WC gives Al3Ni2Ru3Ti2 in P4mm a DOS near EF (about ±0.2 eV) of 0.365 states/eV per atom.
r²SCAN predicts that Ca3CoO in Pm-3m has a formation energy from the elements of -1.05 eV atom⁻¹.
AM05 gives Au2Te2Se in C2/m (remark: doubtful: it includes the strain energy of another functional's geometry) a formation energy from the elements of -0.01 eV atom⁻¹.
r²SCAN predicts that Sc3S4 in C2/m (-0.75% biaxial strain in the (010) plane) has a calculated VBM–CBM gap of 0.00 eV.
PET-OMat-S (machine-learned potential) predicts that HfSnW2 in P21/m has a V/N of 18.9 Å3/atom.
r²SCAN gives Hf4MoPb2W in P4/mmm (+3% biaxial strain in the (100) plane, other dimensions held) a mean NN distance of 2.962 Å, a shortest Pb–neighbor distance in the first coordination shell of 3.113 Å and a longest Pb bond length in the first coordination shell of 3.580 Å.
HSE predicts that Al5As5InSb in P3m1 has a calculated VBM–CBM gap of 1.35 eV.
GGA-PBEsol predicts that InO6Sc2Ti in R3 (at 2 GPa) has a V/N of 11.5 Å3/atom.
r²SCAN predicts that Fe3Ni6PdRh2 in Pmm2 has a DOS near EF (about ±0.4 eV) of 0.600 states/eV per atom, a spin polarization near the Fermi level of -39.65 % and a maximum spin magnetic moment on a single atom of 3.232 μB.
r2SCAN+D3(BJ) predicts that F6NS2Sb in C2/m (at 4 GPa) has a V/N of 14.0 Å3/atom.
HSE06+D3 predicts that CO2 phase III has a calculated Eg^dir of 8.761 eV.
HSE gives Co3Mo in P-6m2 a net magnetic moment μ of 1.32 Bohr magnetons per atom.
rev-vdW-DF2 predicts that GeSbF5 in P1 (remark: doubtful) has a harmonic average of the effective mass of holes over crystal directions of 4.989 m₀.
r²SCAN gives Ga2La3Ni4 in C2/m (+1.6% biaxial strain in the (100) plane) a V/N of 19.7 Å3/atom. Experiment gives unstrained Ga2La3Ni4 (C2/m) a volume of 19.89 Å³/atom (diffraction).
r²SCAN predicts that AgAuNiSn in P3m1 (at 5 GPa) has a volumetric change of -4.910 %.
PET-MAD-S 1.6 (machine-learned potential) predicts that PoZn in F-43m has a V/N of 31.6 Å3/atom. Measurements on PoZn (F-43m) find a volume of 31.39 Å³/atom (diffraction).